First-principles data

In experiments on BaRuO3 (R-3m), the highest zone-centre phonon is 625 cm⁻¹ (9-layer polytype, single crystal, 300 K, Raman scattering). 9R-BaRuO3 (space group R-3m) was studied in DFT (r2SCAN) (remark: without LO-TO splitting), where its highest zone-center phonon frequency equals 645 cm-1.